Computed values

Q: What does DFT (PBE) give for simple cubic elemental antimony (at 0.5 GPa)?
A: The total density of states (TDOS) at E_F is 0.487 states/eV per atom and the average v_F is 15.98 10⁵ m/s.

Q: What does SevenNet-0 (machine-learned potential) give for Hf₂VTiSi₄ (space group Pm, monoclinic)?
A: The K_0 is 148 GPa.

Q: What does DFT (PBEsol) give for MgCd₂ZnSe₄ (space group R3m, rhombohedral)?
A: The mean atomic volume is 26.2 Å^3/atom.

Task: estimate the SevenNet-l3i5 (machine-learned potential) result for CdMnO2 (space group R-3m).
Answer: second-order elastic constant C44 42.35 GPa, Poisson's ratio (Voigt–Reuss–Hill average) 0.333, longitudinal sound velocity v_l (polycrystalline) 5.190 km s⁻¹, polycrystalline transverse sound velocity 2.598 km s⁻¹ and Debye temperature from elastic constants 373.8 K

Q: What does PBEsol+D3 give for MgO (space group Fm-3m)?
A: The directional harmonic mean hole mass ⟨1/m_h*⟩⁻¹ is 0.847 m_0.

Q: What does DFT (PBEsol) give for lithium bismuthate (space group R3̄c, rhombohedral)?
A: The K_0 is 116 GPa.

Task: estimate the DFT (PBE) result for nickeline (nickel monoarsenide) (+2% biaxial strain in the (10-10) plane) (remark: without LO-TO splitting).
Answer: maximum zone-center phonon frequency (no LO-TO splitting) 261 cm-1

Task: estimate the r2SCAN meta-GGA result for MoWS₄ (space group P6̄m2, hexagonal).
Answer: calculated E_g 0.90 eV
In the lab, MoWS4 (alloy, P63/mmc) shows a band gap of 1.4 eV (photoluminescence at ambient conditions).

Task: estimate the PET-OMAD-S+D3(BJ) (machine-learned potential) result for CdHgBr2I2 (space group Pmm2) (remark: without LO-TO splitting).
Answer: maximum zone-center phonon frequency (no LO-TO splitting) 177 cm-1

Q: What does PET-MAD-S 1.6 (machine-learned potential) give for 4H-carborundum (started as P63mc (form 2))?
A: The mean atomic volume is 10.4 Å^3/atom.
Experimentally, SiC (R3m) has a volume of 10.33 Å³/atom (diffraction).

Task: estimate the DFT (PBEsol) result for Zn7HgSe6Te2 (space group Amm2).
Answer: density 5.894 g/cm3, nearest-neighbor distance averaged over all atoms 2.473 angstrom, unit cell dimension a 4.104 angstrom, cell parameter along the b axis 16.40 angstrom, cell parameter along the c axis 11.62 angstrom and ⟨d⟩ from the Zn site to its 4 NNs 2.497 angstrom

Q: What does DFT-LDA give for Mo₄Se₃Te₅ (space group Pm, monoclinic) (-1% biaxial strain in the (001) plane)?
A: The directional harmonic mean hole mass ⟨1/m_h*⟩⁻¹ is 1.360 m_0.

Q: What does HSE06@PBE give for In₂GaAlN₄ (space group P3m1, trigonal)?
A: The calculated lowest direct band-gap energy E_dir is 1.383 eV.

Q: What does DFT (PBEsol) give for LuOs₃B₂ (space group P6/mmm, hexagonal) (-1.6% biaxial strain in the (10-10) plane)?
A: The average DOS within approximately ±0.2 eV of the Fermi level is 0.495 states/eV per atom, the strain energy E_s is 9.916 meV per atom and the mean biaxial stress (tension positive) is -7.723 GPa.

Task: estimate the DFT (PBE) result for lanthanum(III) oxide (space group Pbcn, orthorhombic).
Answer: mean atomic volume 17.4 Å^3/atom
Experimentally, La2O3 (Ia-3) has a volume of 18.62 Å³/atom (diffraction).

Q: What does SevenNet-0 (machine-learned potential) give for Si₄Ge₃C (space group P4̄3m, cubic) (+2% uniaxial strain along [111])?
A: The mean atomic volume is 18.5 Å^3/atom.

Task: estimate the DFT (PBEsol) result for nickel monohydride (space group P4₂/mmc, tetragonal).
Answer: density 7.339 g/cm3, nearest-neighbor distance averaged over all atoms 1.641 angstrom, unit cell dimension a 2.584 angstrom, cell parameter along the c axis 4.045 angstrom and ⟨d⟩ from the Ni site to its 4 NNs 1.641 angstrom

Q: What does r2SCAN meta-GGA give for Au₃Cu₃Sn₅Bi (space group P3m1, trigonal)?
A: The mean atomic volume is 21.3 Å^3/atom.

Task: estimate the DFT (PBEsol) result for Ru₂Si (space group Pnma, orthorhombic) (-1% biaxial strain in the (100) plane).
Answer: mean atomic volume 12.7 Å^3/atom

Q: What does r2SCAN meta-GGA give for rock-salt scandium monosulphide (space group Fm3̄m, cubic) (-1.5% biaxial strain in the (110) plane)?
A: The average DOS within approximately ±0.2 eV of the Fermi level is 0.499 states/eV per atom, the average v_F is 7.520 10⁵ m/s, the strain energy E_s is 5.200 meV per atom and the mean biaxial stress (tension positive) is -3.099 GPa.

Task: estimate the revPBE+D3(BJ) result for Pb2CO2 (space group I-4m2).
Answer: mean atomic volume 16.7 Å^3/atom

Q: What does revTPSS give for Mg₄As₂Se (space group P6̄m2, hexagonal)?
A: The conduction-band effective mass is 0.14 m_0.

Task: estimate the DFT (PBEsol) result for Hg2STe (space group P3m1) (-2% biaxial strain in the (0001) plane).
Answer: mean atomic volume 29.2 Å^3/atom

Q: What does PBE0@PBE give for Cs2S3 (space group Cmc21) (on the lattice of Cs2Se3)?
A: The calculated E_g is 3.18 eV.